OsRuSe4 (space group P21/c) by PET-OMAD-S (machine-learned potential) → speed of sound (shear waves, polycrystal) 3.208 km s⁻¹, ΘD (elastic) 408.9 K
TiAgGa₂ (space group P4/mmm) by r2SCAN → density 7.713 g cm⁻³, average nearest-neighbor distance 2.792 angstrom, a-axis lattice constant 4.085 angstrom, unit-cell edge length c 3.807 angstrom, avg. NN distance at the Ti site (12 neighbors) 2.824 angstrom
HgIn2Te4 (space group P-42m) by AM05 → V/N 35.6 Å³ per atom [expt.: HgIn2Te4 (I-4): volume 33.81 Å³/atom (diffraction)]
Fe₃Ga (space group Immm) by HSE06 → density of states within about 0.2 eV of the Fermi energy 0.356 states/eV per atom, electron spin polarization in an energy window around EF -36.48 %, maximum local spin moment 3.136 μB [expt.: Fe3Ga (Fm-3m): ordered moment 2.5 μB (for Fe)]
Ba₂TaSnO₆ (space group P4/mmm), -1.5% uniaxial strain along [110] by HSE06 → density of states within about 0.2 eV of the Fermi energy 0.076 states/eV per atom, E(ε) − E(0) 2.278 meV atom⁻¹, σ (uniaxial, tension positive) -3.361 GPa
Sr₃CaBr₈ (space group I4/mmm) by HSE06 → heat of formation -2.32 eV atom⁻¹
IrCu (space group P4mm) by PET-OMat-S (machine-learned potential) → heat of formation 0.12 eV atom⁻¹
YRuGe₃ (space group I4mm) by r2SCAN → V/N 18.9 Å³ per atom
CaLaS₂ (space group R-3m) by PET-OMat-S (machine-learned potential) (remark: without LO-TO splitting) → highest phonon wavenumber at q = 0 (without LO–TO splitting) 259 cm^-1
HfPdCu (space group P4/nmm) by TPSS → V/N 15.9 Å³ per atom
In₂Ga₂PSb₃ (space group P3m1) by PBEsol → wavenumber of the lowest-lying optical phonon at the Brillouin zone centre (negative if imaginary) 28.84 cm^-1
delafossite silver indium oxide (space group R-3m), -1% uniaxial strain along [11-20] by r2SCAN → V/N 14.7 Å³ per atom [expt.: unstrained AgInO2 (R-3m): volume 14.63 Å³/atom (diffraction)]